Calculated properties

In experiments on undoped CdSe (sphalerite, F-43m), the band gap is 1.7 eV (300 K, direct). Calculations on a beryllium-for-cadmium substitution in cubic cadmium(II) selenide in F-43m, No. 216 (1 in every 16 substituted) with DFT-HSE06 yield a calculated widest band gap in the vicinity of the Fermi level of 1.587 eV and a calculated energy gap between occupied and unoccupied states of 1.587 eV.
With DD-RSH-CAM, we obtain for yttrium selenide fluoride in Pnma, No. 62 a calculated widest band gap in the vicinity of the Fermi level of 3.942 eV and a calculated energy gap between occupied and unoccupied states of 3.942 eV.
With B1WC, we obtain for Pb3CdSn3Te7 in P1, No. 1 (remark: doubtful: the cell may not be fully relaxed) a calculated widest band gap in the vicinity of the Fermi level of 0.776 eV and a calculated energy gap between occupied and unoccupied states of 0.776 eV.
With DFT-HSE06, we obtain for a neutral sulfur vacancy defect (next to 4 Cd) in Cd5ZnS2Te4 in P1, No. 1 (supercell size: 24 atoms) a calculated widest band gap in the vicinity of the Fermi level of 1.581 eV and a calculated energy gap between occupied and unoccupied states of 1.581 eV.
With DFT-HSE06, we obtain for a neutral nitrogen-on-phosphorus antisite (site 1 of 2) in In2Al2NP3 in Pmm2, No. 25 (supercell size: 32 atoms) a calculated widest band gap in the vicinity of the Fermi level of 0.700 eV and a calculated energy gap between occupied and unoccupied states of 0.700 eV.
With rMS-RPBEl, we obtain for a neutral nitrogen vacancy defect (site 2 of 5) in Ga2B3N5 in Cm, No. 8 (supercell size: 30 atoms) a calculated widest band gap in the vicinity of the Fermi level of 1.517 eV and a calculated energy gap between occupied and unoccupied states of 0.236 eV.
Calculations on an aluminum-for-cadmium substitution in perovskite caesium cadmium fluoride (1 in every 7 substituted) with DFT-r2SCAN yield a calculated widest band gap in the vicinity of the Fermi level of 4.025 eV and a calculated energy gap between occupied and unoccupied states of 0.000 eV.
With DFT-r2SCAN, we obtain for a manganese-for-ruthenium substitution in NaSr3RuO6 in R-3c, No. 167 (1 in every 4 substituted) (remark: not the ground state) a calculated widest band gap in the vicinity of the Fermi level of 1.138 eV and a calculated energy gap between occupied and unoccupied states of 0.000 eV.
Calculations on a beryllium-for-carbon substitution in magnesium dicarbide in P42/mnm, No. 136 (1 in every 32 substituted) with GW (G0W0@r2SCAN) yield a calculated widest band gap in the vicinity of the Fermi level of 3.107 eV and a calculated energy gap between occupied and unoccupied states of 3.107 eV.
Calculations on an arsenic-for-sulfur substitution (site 2 of 3) in ordered CdS0.75Te0.25 in R3m, No. 160 (1 in every 12 substituted) with r2SCAN+rVV10 (remark: doubtful: the moment doesn't fit the electron count, so bands are partly filled on this k-mesh) yield a calculated widest band gap in the vicinity of the Fermi level of 0.504 eV and a calculated energy gap between occupied and unoccupied states of 0.000 eV.
Calculations on Pb substituting for Sc (site 3 of 4) in Sc4GaAl2N7 in Cm (1 in 12) with DFT-PBEsol yield a calculated widest band gap in the vicinity of the Fermi level of 1.040 eV and a calculated energy gap between occupied and unoccupied states of 0.000 eV.
As measured, undoped CdGeP2 (chalcopyrite, I-42d) has a band gap of 1.72 eV (298 K, direct). Calculations on a nickel-for-germanium substitution in chalcopyrite cadmium germanium diphosphide in I-42d, No. 122 (1 in every 8 substituted) with DFT-r2SCAN yield a calculated widest band gap in the vicinity of the Fermi level of 0.586 eV and a calculated energy gap between occupied and unoccupied states of 0.000 eV.
Calculations on a tellurium-for-antimony substitution in ordered AlP0.125As0.75Sb0.125 in Pmm2, No. 25 (1 in every 4 substituted) with DFT-HSE06 yield a calculated widest band gap in the vicinity of the Fermi level of 1.585 eV and a calculated energy gap between occupied and unoccupied states of 0.000 eV.
Experiment gives Rb2CdSe2O6 (R-3m) a band gap of 4.75 eV (powder, UV-vis diffuse reflectance). Calculations on Rb2CdSe2O6 in R-3m, No. 166 with B3LYP yield a calculated widest band gap in the vicinity of the Fermi level of 5.609 eV and a calculated energy gap between occupied and unoccupied states of 5.609 eV.
Calculations on PbCd7S8 in Amm2, No. 38 with DFT-PBEsol yield a calculated widest band gap in the vicinity of the Fermi level of 0.542 eV and a calculated energy gap between occupied and unoccupied states of 0.542 eV.
Experiment gives undoped GeS2 (amorphous) an optical gap of 3.07 eV (298 K, Tauc gap). With DFT-PBEsol, we obtain for an iridium-for-germanium substitution (site 5 of 6) in germanium disulphide in Pc, No. 7 (1 in every 12 substituted) a calculated widest band gap in the vicinity of the Fermi level of 0.385 eV and a calculated energy gap between occupied and unoccupied states of 0.129 eV.
With DFT-PBEsol, we obtain for a neutral cadmium vacancy defect (site 2 of 7) in ordered Cd0.875Hg0.125Se0.875Te0.125 in Cm, No. 8 (supercell size: 32 atoms) a calculated widest band gap in the vicinity of the Fermi level of 0.378 eV and a calculated energy gap between occupied and unoccupied states of 0.000 eV.
With DFT-HSE06, we obtain for Ba2InSbO6 in Fm-3m, No. 225 a calculated widest band gap in the vicinity of the Fermi level of 2.587 eV and a calculated energy gap between occupied and unoccupied states of 2.587 eV.
Calculations on a neutral O vacancy in Mg2ZrO4 in Fd-3m (28-atom cell) with DFT-HSE06 yield a calculated widest band gap in the vicinity of the Fermi level of 3.223 eV and a calculated energy gap between occupied and unoccupied states of 2.470 eV.
Measurements on CdGeAs2 (I-42d) find a band gap of 0.57 eV. With MN15, we obtain for chalcopyrite CdGeAs2 in I-42d a calculated widest band gap in the vicinity of the Fermi level of 1.668 eV and a calculated energy gap between occupied and unoccupied states of 1.668 eV.
Calculations on ordered AgInS0.5Te1.5 in C2, No. 5 with SCAN+rVV10 yield a calculated widest band gap in the vicinity of the Fermi level of 0.396 eV and a calculated energy gap between occupied and unoccupied states of 0.396 eV.
Calculations on TlCrC2O6 in R-3, No. 148 with DFT-HSE06 yield a calculated widest band gap in the vicinity of the Fermi level of 4.447 eV, a calculated energy gap between occupied and unoccupied states of 4.447 eV and a maximum local spin moment of 2.623 Bohr magnetons.
With DD-PBE0, we obtain for Sc substituting for Nb in NbVO5 in Pnma (1 in 4) (remark: doubtful: the run may have ended in a false, metastable or unconverged electronic or spin state) a calculated widest band gap in the vicinity of the Fermi level of 1.078 eV and a calculated energy gap between occupied and unoccupied states of 0.000 eV.
With HISS, we obtain for the neutral tellurium self-interstitial in Cd5HgSeTe5 in P3m1, No. 156 (supercell size: 36 atoms) a calculated widest band gap in the vicinity of the Fermi level of 1.375 eV and a calculated energy gap between occupied and unoccupied states of 1.375 eV.